Calculated properties

Crystal  Space group  experiment  Functional  Compression modulus [GPa]
DyUN<sub>2</sub>  R-3m  -  DFT (r2SCAN)  181
BaWN<sub>3</sub>  P2<sub>1</sub>/c  -  DFT (r2SCAN)  66
La<sub>16</sub>CdNi<sub>7</sub>Ir<sub>8</sub>O<sub>48</sub>  P-1  -  r2SCAN+U  170
Fe3Al2Si3  P-1  bulk modulus 152 GPa (polycrystal, 98% dense, ultrasonic sound velocities)  r2SCAN+rVV10  190
Hf3ZnC2  P63/mmc  -  r2SCAN+rVV10  158
Cs4MnF6  R-3c  -  r2SCAN+U  26
SrBiVO<sub>5</sub>  P-1  -  DFT-PBEsol  39
cubic SrHfO<sub>3</sub>  -  -  DFT (r2SCAN)  175
La<sub>2</sub>Ru  Pnma  -  DFT (r2SCAN)  47
Ta<sub>4</sub>Ni<sub>2</sub>C  Fd-3m  -  DFT (r2SCAN)  244
Zr<sub>8</sub>N<sub>5</sub>  P-4m2  -  DFT-PBEsol  196
In4AsP3  P-43m  -  DFT (r2SCAN)  66
Ba2 Cl7 Ho1  P21/c  -  DFT (r2SCAN)  34
LiCa<sub>2</sub>Ge<sub>3</sub>  Pnnm  -  DFT (r2SCAN)  48
CdC6O4N10H8  C2/c  -  r2SCAN+rVV10  22
Mg<sub>4</sub>O(AsO<sub>4</sub>)<sub>2</sub>  P2<sub>1</sub>/c  -  DFT (r2SCAN)  99
Ca<sub>3</sub>Ti<sub>2</sub>O<sub>7</sub>  Cmc2<sub>1</sub>  -  DFT-PBEsol  154
Nd<sub>2</sub>AlGe<sub>2</sub>As<sub>4</sub>  C2/m  -  DFT (r2SCAN)  40
Mn<sub>2</sub>Fe<sub>5</sub>Al  P4/mmm  -  DFT (r2SCAN)  153
ordered Ga<sub>0.25</sub>Al<sub>0.75</sub>  Pm-3m  -  DFT (r2SCAN)  83
SbTe<sub>2</sub>Se<sub>6</sub>  P-1  -  r2SCAN+rVV10  14
Ag<sub>2</sub>CdSiS<sub>4</sub>  I-42m  -  DFT (r2SCAN)  64
Dy<sub>2</sub>Cu<sub>2</sub>Sn  P4/mbm  -  DFT (r2SCAN)  83
BaCrReO6  P312  -  r2SCAN+U  96
Zn5TeSe4  I-4m2  -  r2SCAN+rVV10  64
MgSn(AsO<sub>4</sub>)<sub>2</sub>  C2/m  -  DFT (r2SCAN)  78
Sn(CO3)2  Pa-3  -  r2SCAN+rVV10  76
Li<sub>3</sub>Nd<sub>3</sub>Mo<sub>2</sub>O<sub>12</sub>  Ia-3d  -  DFT (r2SCAN)  135
MnN  F-43m  MnN (I4/mmm): bulk modulus 173 GPa (powder, X-ray diffraction in a diamond anvil cell)  DFT (r2SCAN)  157
sudburyite (PdSb)  P6<sub>3</sub>/mmc  -  DFT (r2SCAN)  115
SrSc<sub>4</sub>Si<sub>5</sub>O<sub>17</sub>  P2<sub>1</sub>/m  -  DFT (r2SCAN)  136
VS<sub>3</sub>  P2<sub>1</sub>/m  -  r2SCAN+rVV10  43